First-principles data

| compound | symmetry | case | measured | theory | remark | result |
|---|---|---|---|---|---|---|
| F₅ScSr | Immm, #71 | - | - | vdW-DF3-opt1 | - | calculated E_gap 6.50 eV |
| C₂H₈FN₄O₄P | Cc, #9 | [001] axis strained uniaxially by -1.5% | - | HSE06+D3 | - | calculated E_gap 6.68 eV |
| AsIn₂P | Imm2, #44 | - | - | vdW-DF3-opt2 | - | density of states N(E) averaged over approximately EF ± 0.4 eV 0.471 states/eV per atom |
| AgNiSn₆ | R3̄, #148 | - | - | PET-OMat-S (machine-learned potential) | without LO-TO splitting | highest-frequency Γ mode without LO–TO splitting 209 1/cm |
| LiH3NI | P21 | - | - | MACE-MPA-0+D3(BJ) (machine-learned potential) | - | average volume per atom 15.9 Å^3/atom |
| O₅PbSr₄ | I4/mmm, #139 | - | - | SevenNet-l3i5 (machine-learned potential) | - | isotropic shear modulus μ (Hill approximation) 48.22 GPa; Young's modulus E in the Hill approximation 120.6 GPa; second-order elastic constant C11 144.2 GPa; second-order elastic constant C12 53.24 GPa; second-order elastic constant C13 43.21 GPa; second-order elastic constant C33 156.7 GPa |
| Cs2TiClBr5 | I4mm | on the lattice of Cs2HfClBr5 | - | PBEsol | - | isotropic shear modulus μ (Hill approximation) 4.86 GPa; Young's modulus E in the Hill approximation 12.13 GPa; second-order elastic constant C11 14.51 GPa; second-order elastic constant C12 3.46 GPa; second-order elastic constant C13 5.77 GPa |
| CMo₂N₃Ta₂ | P3m1, #156 | [0001] axis strained uniaxially by -1% | - | SCAN | - | density of states N(E) averaged over approximately EF ± 0.2 eV 0.302 states/eV per atom |
| Cr₂HfN₂Ti | Pm, #6 | - | - | r2SCAN | doubtful | density of states N(E) averaged over approximately EF ± 0.2 eV 0.353 states/eV per atom; electron spin polarization in an energy window around EF -14.38 %; maximum atom-resolved spin moment 1.742 μB |
| In4HgS3 | P2/c | - | - | PBEsol | - | density of states N(E) averaged over approximately EF ± 0.4 eV 0.293 states/eV per atom |
| Al₂GaTe₃ | C2/m, #12 | - | - | PET-OMAD-S+D3(BJ) (machine-learned potential) | - | average volume per atom 28.1 Å^3/atom |
| Fe₅Mn₄Si₃ | Imm2, #44 | - | - | HSE06 | - | density of states N(E) averaged over approximately EF ± 0.4 eV 0.327 states/eV per atom; electron spin polarization in an energy window around EF -18.60 %; maximum atom-resolved spin moment 3.745 μB |
| CoNi₂ | C2/m, #12 | [010] axis strained uniaxially by -3% | - | PET-OMat-S (machine-learned potential) | - | average volume per atom 10.7 Å^3/atom |
| CdCu₂In₂Se₅ | Cm, #8 | ε_biax = +1.6% in the (001) plane, all other strains zero | - | r2SCAN | - | average nearest-neighbor distance ⟨dNN⟩ 2.504 Å; shortest In–neighbor distance in the first coordination shell 2.610 Å; d_max from In to its first coordination shell 2.673 Å |
| ScPtCuGa | F-43m | - | - | r²SCAN+SOC | - | density of states N(E) averaged over approximately EF ± 0.2 eV 0.436 states/eV per atom; mean Fermi velocity ⟨vF⟩ 5.698 10⁵ m/s |
| As₇O₁₂Sb | P1, #1 | - | - | SevenNet-0+D3(BJ) (machine-learned potential) | without LO-TO splitting | highest-frequency Γ mode without LO–TO splitting 698 1/cm |
| HfPtS₈Sn₂ | P3m1, #156 | ε_biax = +3.6% in the (0001) plane, all other strains zero | - | B1WC | - | calculated Eg (direct) 2.225 eV; median optical transition energy 5.429 eV |
| HfSi₄WZr₂ | Pmm2, #25 | - | - | HSE06 | - | heat of formation -0.37 eV per atom |
| Ge₄NiPd₂Pt | Pm, #6 | - | - | PET-OMat-S (machine-learned potential) | - | average volume per atom 16.0 Å^3/atom |
| CaHf₃O₉Pb₂ | Cmmm, #65 | P = 4.5 GPa | - | GW (G0W0 from PBE) | - | calculated E_gap 3.50 eV |
| NiPdSnY₂ | Imm2, #44 | - | - | PET-OMat-S (machine-learned potential) | - | isotropic shear modulus μ (Hill approximation) 27.39 GPa; Young's modulus E in the Hill approximation 74.49 GPa; polycrystalline Poisson's ratio ν (Hill average) 0.360; polycrystalline longitudinal sound velocity 4.154 km/s; polycrystalline transverse sound velocity 1.945 km/s; elastic-constant Debye temperature TD 235.6 K |
| CoTaTi | Fmmm, #69 | +3% isotropic strain within the (010) plane | - | r2SCAN | - | density of states N(E) averaged over approximately EF ± 0.2 eV 1.105 states/eV per atom; elastic strain energy 18.46 meV/atom; average in-plane stress (tensile positive) 6.413 GPa |
| Ga4GeSb2Se | I-42m | - | - | vdW-DF2 | - | average volume per atom 30.4 Å^3/atom |
| AlCoMn | I4mm, #107 | - | - | r2SCAN | doubtful: it relaxed to a cell whose proportions differ from the given one's by over 8% | average volume per atom 12.9 Å^3/atom |
| C₁₂H₁₂O₄ | C2/m, #12 | P = 4.5 GPa | C12H12O4 (C2/m): a = 13.58, b = 6.437, c = 5.895 Å (single crystal, 293 K, single-crystal X-ray diffraction, on the paper's own axes) | r²SCAN+D3(BJ) | - | a 11.79 Å; length of lattice vector b 5.758 Å; cell parameter along the c axis 5.974 Å; crystal density 1.804 g/cm3; average nearest-neighbor distance ⟨dNN⟩ 1.145 Å; shortest H–neighbor distance in the first coordination shell 1.075 Å |
| As₈InPbSi₂Zn₄ | Amm2, #38 | - | - | r2SCAN | - | average volume per atom 23.5 Å^3/atom |
| ScHfFeGe2 | C2/m | - | - | HSE06 | - | calculated E_gap 0.00 eV |
| MnCu5Al | P4/mmm | - | - | HSE12 | not the ground state | average volume per atom 14.2 Å^3/atom |
| MgAuB4 | P6/mmm | - | - | MACE-MPA-0 (machine-learned potential) | - | heat of formation 0.21 eV per atom |
| CoLu₃O | R3̄c, #167 | - | - | PET-OMat-S (machine-learned potential) | - | lowest zone-centre optic mode frequency (negative when imaginary) 44.67 1/cm |
| MgNTa₃ | Cmcm, #63 | - | - | PBEsol | - | heat of formation -0.42 eV per atom |
| BiNiO3 | R3m | - | BiNiO3 (P-1): ordered moment = 1.76 μB (for Ni, 5 K, neutron powder diffraction) | LDA | - | density of states N(E) averaged over approximately EF ± 0.2 eV 0.478 states/eV per atom; maximum atom-resolved spin moment 0.000 μB |